DFT results

At the rev-vdW-DF2 level, AlGa3In2Sb6 (P3m1, #156) shows an E_f of -0.08 eV atom⁻¹. According to DFT (PBEsol), zinc-blende GaSb (F-43m) (-0.8% uniaxial strain along [001]) (remark: without LO-TO splitting) has a highest phonon wavenumber at q = 0 (without LO–TO splitting) of 224 cm-1. When unstrained GaSb (zinc blende, F-43m) is measured, the highest zone-centre phonon is 225.6 cm⁻¹ (Raman scattering). At the r2SCAN meta-GGA level, MoW5N6 (Imm2, #44) shows a cell parameter a of 2.854 Å, a b of 17.42 Å, a cell parameter along the c axis of 5.008 Å, a theoretical density of 14.66 g cm⁻³, a mean NN distance of 2.150 Å and a shortest center-to-vertex distance in the Mo coordination polyhedron of 2.203 Å. According to DFT (PBE), Zn4CdMgO6 (P2/m, #10) (remark: doubtful) has a directional harmonic mean hole mass ⟨1/mh*⟩⁻¹ of 0.725 m_e. According to AM05, In2ScYN4 (Imma, #74) (Imma-ordered, unlike-pair fraction 62%) (remark: doubtful: it includes the strain energy of another functional's geometry) has a ΔE relative to the Cmmm configuration of -3.514 meV atom⁻¹. At the r2SCAN meta-GGA level, B2 AuLu (Pm-3m, #221) shows a K0 of 106 GPa. At the DFT (PBE) level, AlGaO3 (R-3c, #167) (remark: doubtful: it includes the strain energy of another functional's geometry) shows an E_f of -2.28 eV atom⁻¹. According to PBE+D3(BJ), WReS2Se2 (P-6m2, #187) has a cell parameter a of 3.153 Å, a cell parameter along the c axis of 12.62 Å, a theoretical density of 9.052 g cm⁻³, a mean NN distance of 2.472 Å, a shortest center-to-vertex distance in the W coordination polyhedron of 2.410 Å and a maximum first-shell W–neighbour separation r_max of 2.410 Å. According to DFT (PBEsol), AlIn3Cu4O8 (C2/m, #12) (under biaxial strain of -1.5% in the (001) plane) has a cell parameter a of 11.43 Å, a b of 3.133 Å, a cell parameter along the c axis of 11.30 Å, a theoretical density of 6.229 g cm⁻³, a mean NN distance of 1.885 Å and a shortest center-to-vertex distance in the Cu coordination polyhedron of 1.799 Å. At the DFT-LDA level, Mo2SSe3 (P3m1, #156) (under biaxial strain of +0.75% in the (0001) plane) shows a volume per atom of 18.9 Å³ per atom. At the DFT (PBE) level, L21 Co2VSi shows a magnetic moment of 0.75 Bohr magnetons per atom. According to BLYP, Pb3Cd2Se2Te3 (Cm, #8) (remark: doubtful: it includes the strain energy of another functional's geometry) has an E_f of -0.44 eV atom⁻¹. At the Stillinger-Weber (force field) level, wurtzite CdSe (P63mc, #186) (under uniaxial strain of -1% in the [0001] direction) shows an E_strain of 0.766 meV atom⁻¹ and an applied uniaxial stress (σ > 0 for tension) of -0.883 GPa. At the r²SCAN+D3(BJ) level, Al2GaSbAs2 (I-4m2, #119) shows a volume per atom of 24.6 Å³ per atom. According to DFT (PBEsol), Pt2Mo-type VNi2 (Immm) (-3% uniaxial strain along [010]) has a volume per atom of 10.9 Å³ per atom. Experimentally, unstrained VNi2 (Immm) has a volume of 11.57 Å³/atom (diffraction). At the LAK level, Zr2PbBaO6 (Pmm2, #25) (under biaxial strain of +3% in the (001) plane) (remark: doubtful) shows an effective mass of electrons of 0.99 m_e. At the DFT (PBEsol) level, GaBAs2 (R3m) (+3% biaxial strain in the (0001) plane) shows a cell parameter a of 3.801 Å, a cell parameter along the c axis of 18.27 Å, a theoretical density of 5.021 g cm⁻³, a mean NN distance of 2.200 Å, a shortest center-to-vertex distance in the Ga coordination polyhedron of 2.390 Å and a maximum first-shell Ga–neighbour separation r_max of 2.453 Å. At the r2SCAN meta-GGA level, GaSc4YN6 (Cmmm, #65) (under biaxial strain of -1.6% in the (010) plane) (remark: doubtful) shows an E_strain of 7.916 meV atom⁻¹. According to PET-OMat-S (machine-learned potential), Sn2ZrS3Se3 (P3m1, #156) (remark: doubtful: it includes the strain energy of another functional's geometry) has an E_f of -0.71 eV atom⁻¹. At the PET-OMAD-S (machine-learned potential) level, Al3Hf3C5 (P63/mmc, #194) (under biaxial strain of +1% in the (0001) plane) shows a volume per atom of 11.9 Å³ per atom. According to HSE03, δ-TaN has a calculated electronic band gap of 0.00 eV. As measured, TaN (Fm-3m) has a band gap of 0 eV (NaCl type, a metal, no gap). According to DFT (PBE), Hg2SeTe (R3m, #160) has a cell parameter a of 4.571 Å, a cell parameter along the c axis of 22.35 Å, a theoretical density of 7.486 g cm⁻³, a mean NN distance of 2.754 Å, a shortest center-to-vertex distance in the Se coordination polyhedron of 2.705 Å and a maximum first-shell Se–neighbour separation r_max of 2.768 Å. According to DFT-LDA, Ga2SeS (P-6m2) has an E_f of -0.66 eV atom⁻¹. At the PBE+SOC level, a sheet of SnGe3Se4 (ε_biax = -1.6% in plane) shows a directional harmonic mean hole mass ⟨1/mh*⟩⁻¹ of 0.158 m_e.